Simulation summary

PBEsol+D3(BJ) run on Ca2SnSe6O, atomically thin sheet (remark: doubtful) finished: ionization energy = 6.03 eV
PET-OMAD-S (machine-learned potential) run on silicon carbide in Pmma (remark: doubtful: it relaxed to a cell whose proportions differ from the given one's by over 8%) finished: volume = 10.6 Å³/atom; vs experimental value: SiC (R3m): volume 10.33 Å³/atom (diffraction)
AM05 run on ZnFeO2 in P4/mmm finished: computed band gap = 0.00 eV
PW91 run on Pb2TiNbO6 in P4/mmm, uniaxial strain ε = -3% along [110] finished: density of states within about 0.2 eV of the Fermi level = 0.249 states/eV per atom, uniaxial stress, positive in tension = -5.258 GPa
optB88-vdW run on fluorite-type cobalt disilicide in Fm-3m (remark: without LO-TO splitting) finished: top optical phonon = 316 cm-1
HSEsol run on Al5As4Sb in I-4m2, +1% biaxial strain parallel to (001) finished: computed smallest direct gap = 1.859 eV
PBEsol run on InSc2AlN4 in P-4m2 finished: elastic constant C33 = 168.5 GPa, elastic constant C44 = 65.56 GPa, Poisson's ratio (Hill average) = 0.359, longitudinal speed of sound in a polycrystal = 7.018 km/s, transverse speed of sound in a polycrystal = 3.294 km/s, elastic Debye temperature = 463.4 K
PBEsol run on Cd6S5Se in P-4m2 finished: volume = 25.2 Å³/atom
HSE06 run on pyrite-type tin dioxide in Pa-3 finished: computed smallest direct gap = 2.098 eV; vs experimental value: SnO2 (rutile, P42/mnm): band gap 3.8 eV (powder, UV-vis-NIR diffuse reflectance)
LDA run on SrZrO3 in Pnma, -1% uniaxial strain along [010] finished: mean electron mass = 0.65 m_e
PBE run on magnesium metagermanate in C2/m finished: density = 4.257 g/cm³, mean distance to the nearest neighbour = 1.820 Å, lattice constant a = 12.88 Å, lattice constant b = 3.067 Å, lattice constant c = 5.845 Å, β of the conventional cell = 101.6 °; vs experimental value: MgGeO3 (ilmenite, R-3): density 4.97 g/cm³
PBE run on Ti6AlSiC4 in P-6m2 finished: lattice constant a = 3.078 Å, lattice constant c = 18.17 Å, density = 4.348 g/cm³, mean distance to the nearest neighbour = 2.221 Å; vs experimental value: Ti3Si0.5Al0.5C2 (alloy, P63/mmc): density 4.35 g/cm³ (polycrystal, 298 K)
MACE-MPA-0+D3(BJ) (machine-learned potential) run on Y3Sc4N7 in R3m finished: energy of formation = -1.97 eV/atom
vdW-DF-cx run on ZrGe3O8 in P2/m finished: hole mass (harmonic mean over directions) = 1.578 m_e
PBE run on niobium phosphide in I41md, -3% biaxial strain parallel to (110) finished: lowest optical phonon at the zone centre (negative if imaginary) = 187.1 cm⁻¹
HSE06@PBE run on Cs2Sn2Br3I3 in Pmmm, (001) in-plane biaxial strain of +1.5%, no out-of-plane cell relaxation finished: computed smallest direct gap = 1.107 eV; vs experimental value: unstrained Cs2Sn2Br3I3 (alloy, Pm-3m): band gap 1.56 eV (diffuse reflectance)
LDA run on BaSrCl4 in P4/mmm finished: mean electron mass = 0.39 m_e
PBE run on CuO in P42/mmc, on the lattice of AgO finished: density of states within about 0.2 eV of the Fermi level = 0.652 states/eV per atom, mean Fermi velocity = 2.637 10⁵ m/s
PET-MAD-S 1.6 (machine-learned potential) run on W2MoSi6 in C222, +1.6% biaxial strain parallel to (001) finished: energy relative to the unstrained cell = 8.148 meV/atom, mean in-plane stress, positive in tension = 5.960 GPa
PET-OMat-S+D3(BJ) (machine-learned potential) run on lithium metagermanate in Cmc21, (010) in-plane biaxial strain of +1%, no out-of-plane cell relaxation finished: lowest optical phonon at the zone centre (negative if imaginary) = 151.6 cm⁻¹
PW91+U run on Sr2NiTeO6 in I4/m (remark: not the ground state) finished: largest spin moment on one atom = 1.815 μB
vdW-DF-cx run on NaCdSb in P4/nmm finished: volume = 27.3 Å³/atom
LDA run on Fe3Pt2Ni5 in C2/m, (001) in-plane biaxial strain of +4.5%, no out-of-plane cell relaxation finished: density of states within about 0.2 eV of the Fermi level = 1.274 states/eV per atom, spin polarisation near the Fermi level = -70.06 %, largest spin moment on one atom = 2.966 μB
r2SCAN run on TiTaRu2 in Fm-3m, at 3 GPa (remark: without LO-TO splitting) finished: top optical phonon = 228 cm-1
MACE-MPA-0 (machine-learned potential) run on Pt2PdNiSi4 in Pm finished: volume = 14.4 Å³/atom
MACE-MPA-0 (machine-learned potential) run on CuGaOS in P3m1 finished: bulk modulus = 81 GPa
LDA run on ZrTaTe4 in P-3m1, uniaxial strain ε = -1.5% along [11-20] finished: density of states within about 0.2 eV of the Fermi level = 0.549 states/eV per atom, energy relative to the unstrained cell = 1.717 meV/atom, uniaxial stress, positive in tension = -1.332 GPa
HSE06@PBE run on ZnSnO2 in P4mm, lattice parameters set to CdSnO2 values finished: computed smallest direct gap = 2.462 eV
PBEsol run on 4H-tin diselenide (remark: doubtful: the gap is so narrow that the bands may be crossed or inverted) finished: computed smallest direct gap = 0.457 eV; vs experimental value: SnSe2 (CdI2 type, P-3m1): smallest direct gap 1.62 eV (single crystal, 300 K, forbidden direct transitions, optical absorption edge)
PBE run on SnGeSiO6 in Cc finished: volume = 13.2 Å³/atom
PBE run on Li2CuW2O8 in P-1 finished: lattice constant a = 5.092 Å, lattice constant b = 5.475 Å, lattice constant c = 5.972 Å, density = 6.503 g/cm³, mean distance to the nearest neighbour = 1.888 Å, shortest distance from Li to its first shell of neighbours = 2.019 Å; vs experimental value: a = 4.962, b = 5.492, c = 5.884 Å (powder XRD, on the paper's own axes)
PET-OMAD-S (machine-learned potential) run on ScInN2 in P-3m1 finished: bulk modulus = 187 GPa